Computed values

| formula | space group | system | method | remark | highest Γ-point phonon frequency [cm⁻¹] | experiment |
|---|---|---|---|---|---|---|
| orthorhombic SrAl2Te4 | Cccm | - | PET-OMat-S (machine-learned potential) | without LO-TO splitting | 349 | - |
| tetragonal AuInS2 | P-4m2 | - | r²SCAN | without LO-TO splitting | 292 | - |
| wolframite InTaO4 | P2/c | -0.5% (001) biaxial strain | GGA-PBEsol | without LO-TO splitting | 808 | unstrained InTaO4 (P2/c): highest zone-centre phonon = 829 cm⁻¹ (powder, Raman scattering) |
| trigonal Ta2Nb2CN | P3m1 | +2% (0001) biaxial strain | PET-MAD-S 1.6 (machine-learned potential) | without LO-TO splitting | 599 | - |
| trigonal BaPbBO3Br | P3 | +2.4% equibiaxial strain in (0001), other strain components zero | r²SCAN | without LO-TO splitting | 1193 | - |
| LaHfBiO6 | P312 | - | SevenNet-l3i5 (machine-learned potential) | without LO-TO splitting | 616 | - |
| tetragonal Li2SnGeS4 | I-42m | - | GGA-PBEsol | without LO-TO splitting | 406 | - |
| rhombohedral KNO3 | R32 | - | SevenNet-0 (machine-learned potential) | without LO-TO splitting | 1326 | - |
| trigonal CsK2Br3 | P-3m1 | - | N12 | without LO-TO splitting | 133 | - |
| tetragonal BaSe2S | P-421m | uniaxial strain ε = -2% along [100] | r²SCAN | without LO-TO splitting | 367 | - |
| triclinic Li2InAlSeS3 | P1 | +0.8% (001) biaxial strain | HSE | without LO-TO splitting | 432 | - |
| rhombohedral AgYTe2 | R3m | - | HSE06+D3(BJ) | without LO-TO splitting | 223 | - |
| monoclinic Mn2Fe3 | C2/m | - | MACE-MPA-0 (machine-learned potential) | without LO-TO splitting | 233 | - |
| orthorhombic AlGaO2Cl2 | Pmm2 | at the lattice parameters of AlInO2Cl2 | rVV10 | without LO-TO splitting | 628 | - |
| tetragonal Ru4NiAl5 | P4/mmm | - | GGA-PBEsol | without LO-TO splitting | 362 | - |
| orthorhombic SnSi3 | Imm2 | uniaxial strain ε = -1.6% along [001] | GFN1-xTB (tight binding) | without LO-TO splitting | 465 | - |